[HSE06] Sc5Ag4Li (space group #123): enthalpy of formation = -0.19 eV/atom
[PBE] TaNiB2 (space group #62): largest single-site spin moment (m_max) = 0.000 Bohr magnetons
[PBEsol] In4SnTe4 (space group #205): electron effective mass = 0.08 mₑ
[PBEsol+DMFT] C14H12CoN2O10 (space group #2), at a pressure of 2 GPa: maximum long-time d-shell magnetic moment in the paramagnetic phase = 2.835 Bohr magnetons, maximum equal-time d-shell moment = 2.868 Bohr magnetons
[r²SCAN] Mg3Nb2O8 (space group C2/m), -3% uniaxial strain along [100], other dimensions held: absorption edge at α = 10 μm⁻¹ = 5.277 eV, R at 589 nm = 11.55 %, refractive index at a wavelength of 589 nm = 2.030, optical extinction coefficient at a wavelength of 589 nm = 0.000, refractive index at a wavelength of 193 nm = 2.345, optical extinction coefficient at a wavelength of 193 nm = 1.054
[PBEsol] K2TeF2Cl4 (space group #139): enthalpy of formation = -1.64 eV/atom
[r2SCAN+D3(BJ)] C6H18BGaO (space group #14) (remark: doubtful: the cell isn't fully relaxed): mean atomic volume = 8.5 Å^3/atom; vs lab value: volume 9.26 Å³/atom (190 K, diffraction)
[r2SCAN+D4] C2H6Hg2O6S2 (space group #15): electron effective mass = 0.65 mₑ
[rev-vdW-DF2] SiP2O6F2 (space group #147), +1.5% (0001) biaxial strain: mean atomic volume = 11.7 Å^3/atom
[LDA] NbSn3Se8 (space group P3m1) (remark: doubtful: the average over energy may be far from the value at the Fermi level itself, and can even change the other way): DOS near EF (about ±0.4 eV) = 0.258 states/eV per atom
[r²SCAN] Ag7Au (space group C2/m): DOS near EF (about ±0.2 eV) = 0.235 states/eV per atom, Voigt–Reuss–Hill shear modulus = 30.73 GPa, Young's modulus (Voigt–Reuss–Hill average) = 84.24 GPa, isotropic Poisson ratio (VRH) = 0.371, longitudinal acoustic velocity (polycrystalline average) = 3.622 km/s, vt (polycrystal) = 1.641 km/s
[LDA] MgCd2Zn4Te7 (space group #160): calculated minimum direct band gap = 0.758 eV
[HSE06] UPdAs2 (space group #129): total magnetic moment per atom = 0.43 μB per atom
[optB88-vdW] Hf5Ga3 (space group #193), +0.8% (0001) biaxial strain: DOS near EF (about ±0.4 eV) = 0.768 states/eV per atom
[PBEsol] Cu5Zn4In (space group P4/mmm), +1.6% uniaxial strain along [110] (remark: doubtful): E_strained − E_unstrained = 1.118 meV per atom
[vdW-DF3-opt1] ScRh4Ga3 (space group R-3m): DOS near EF (about ±0.2 eV) = 0.318 states/eV per atom